Simulation summary

cubic barium peroxide (space group Fm-3m, #225); PBEsol; electronic density of states near the Fermi level (within about 0.2 eV): 2.951 states/eV per atom; average Fermi velocity: 1.197 10⁵ m/s; total energy with respect to the I4/mmm structure: 888.3 meV/atom
GaY2As3 (space group Cmcm), at 6 GPa; PBE; electronic density of states near the Fermi level (within about 0.4 eV): 0.206 states/eV per atom
γ-titanium aluminide; PBEsol; V/N: 15.8 Å^3/atom
rhombohedral Mn7ZnO12 (space group R-3, #148); r²SCAN; maximum atom-resolved spin moment: 3.850 μ_B
Cu2InGaO4 (space group P2/m), -1% uniaxial strain along [100]; r²SCAN (remark: doubtful); hole effective mass m_h* harmonically averaged over directions: 1.061 m_e
orthorhombic VWO5 (space group Pmn2_1, #31), -1.2% biaxial strain in the (001) plane; MACE-MPA-0 (machine-learned potential); V/N: 13.3 Å^3/atom
tetragonal ordered ZnS0.5Se0.5 (space group P-4m2, #115); optB88-vdW; E_form: -0.83 eV atom⁻¹
bcc silver; PET-OMAD-S (machine-learned potential); V/N: 16.7 Å^3/atom; vs lab value: Ag (Fm-3m): volume = 17.06 Å³/atom (diffraction)